Simulation summary

Cr3 N4 Ti1 (Pm-3m) by DFT (r2SCAN) => highest magnetic moment on any atom 2.31 μB, saturation magnetization 0.43 T, magnitude of the spin polarization at the Fermi level 16 %, ferromagnetic stabilization energy relative to the lowest competing magnetic order -61 meV per magnetic atom
CsCl-type LaHg (Pm-3m) by r2SCAN+rVV10 => highest magnetic moment on any atom 0.19 μB, saturation magnetization 0.08 T, magnitude of the spin polarization at the Fermi level 41 %, ferromagnetic stabilization energy relative to the lowest competing magnetic order 19 meV per magnetic atom
Fe2 Gd1 H6 (F-43m) by DFT (r2SCAN) => highest magnetic moment on any atom 6.90 μB, saturation magnetization 0.64 T, ferromagnetic stabilization energy relative to the lowest competing magnetic order -18 meV per magnetic atom
Al2 N4 Re1 (Fd-3m) by DFT (r2SCAN) => highest magnetic moment on any atom 0.43 μB, saturation magnetization 0.17 T, magnitude of the spin polarization at the Fermi level 100 %, ferromagnetic stabilization energy relative to the lowest competing magnetic order 29.9 meV per magnetic atom
CrSiTe3 (chromium silicon tritelluride) (P-31m) by r2SCAN+rVV10 => highest magnetic moment on any atom 3.21 μB, saturation magnetization 0.00 T, ferromagnetic stabilization energy relative to the lowest competing magnetic order -2 meV per magnetic atom [lab value: CrSiTe3 (layered rhombohedral, R-3): ordered moment 2.86 μB (single crystal, for Cr, 2 K, dc magnetization); CrSiTe3 (R-3): saturation moment per atom 0.572 μB (single crystal, 2 K, SQUID magnetometry)]
CuFeSe2 (copper iron diselenide) (I-42d) by DFT (r2SCAN) => highest magnetic moment on any atom 3.43 μB, saturation magnetization 0.00 T
KNbO2F (P4/mmm) by r2SCAN+rVV10 => highest magnetic moment on any atom 0.47 μB, saturation magnetization 0.00 T, magnitude of the spin polarization at the Fermi level 0.0 %, ferromagnetic stabilization energy relative to the lowest competing magnetic order -31 meV per magnetic atom
Co2 H6 Th1 (P6/mmm) by DFT (r2SCAN) => highest magnetic moment on any atom 0.75 μB, magnitude of the spin polarization at the Fermi level 0.0 %
Br4 Eu1 Sn1 (R-3m) by r2SCAN+rVV10 (remark: the magnetic order is undecided) => highest magnetic moment on any atom 6.88 μB, saturation magnetization 0.39 T, magnitude of the spin polarization at the Fermi level 77 %, ferromagnetic stabilization energy relative to the lowest competing magnetic order 0.0 meV per magnetic atom
Sc2NiGa (Fm-3m) by DFT (r2SCAN) => highest magnetic moment on any atom 0.52 μB, saturation magnetization 0.00 T, magnitude of the spin polarization at the Fermi level 0.0 %, ferromagnetic stabilization energy relative to the lowest competing magnetic order -11 meV per magnetic atom
cubic antiperovskite Ba3SnN by DFT (r2SCAN) (remark: the magnetic order is undecided) => highest magnetic moment on any atom 0.34 μB, saturation magnetization 0.00 T, magnitude of the spin polarization at the Fermi level 0.0 %, ferromagnetic stabilization energy relative to the lowest competing magnetic order -3 meV per magnetic atom
Ni1 Pa1 Sn1 (F-43m) by DFT (r2SCAN) => highest magnetic moment on any atom 0.58 μB, saturation magnetization 0.15 T, magnitude of the spin polarization at the Fermi level 29 %, ferromagnetic stabilization energy relative to the lowest competing magnetic order 18 meV per magnetic atom